DFT results

Compound, Symmetry, Functional, Formation energy [eV per atom], observed
intermetallic PtHg2, No. 123, r2SCANh, -0.15, formation enthalpy = -5.5 kcal/mol
cubic vanadium nitride, -, revPBE, -0.82, formation enthalpy = -217.5 kJ/mol (298 K)
alpha-indium(I) chloride, -, DFT-PBEsol, -0.82, "formation enthalpy = -186 kJ/mol, or -0.964 eV/atom (cubic)"
uranium ruthenium silicide (URu2Si2), No. 139, optB86b-vdW, -0.63, -
Pb2V2O11Se2, No. 2, PBE0, -1.58, -
Lu5Si3, P63/mcm, r2SCANh, -0.77, -
lithium calcium osmium oxide (LiCa3OsO6), No. 167, vdW-DF2, -2.64, -
seligmannite CuPbAsS3, -, revTPSS, -0.28, -
Ag2GeS3, No. 36, SCAN, -0.28, "formation enthalpy = -198 kJ/mol (298 K, EMF)"
Lu5Sn3, P63/mcm, RPBE, -0.62, -
tetragonal spinel lithium zinc niobate, -, PBE0, -2.36, -
rock-salt yttrium monosulfide, -, vdW-DF3-opt2, -2.18, -
C15 Ir2Gd, -, r2SCAN0, -0.87, "formation enthalpy = -210 kJ/mol (powder, direct synthesis calorimetry)"
cesium lutetium sulfide (CsLu7S11), No. 64, rev-vdW-DF2, -2.09, -
strontianite (SrCO3), Pnma, vdW-DF2, -2.47, formation enthalpy = -1220.1 kJ/mol (298 K)
intermetallic LaTi2Al20, No. 227, AM05, -0.24, -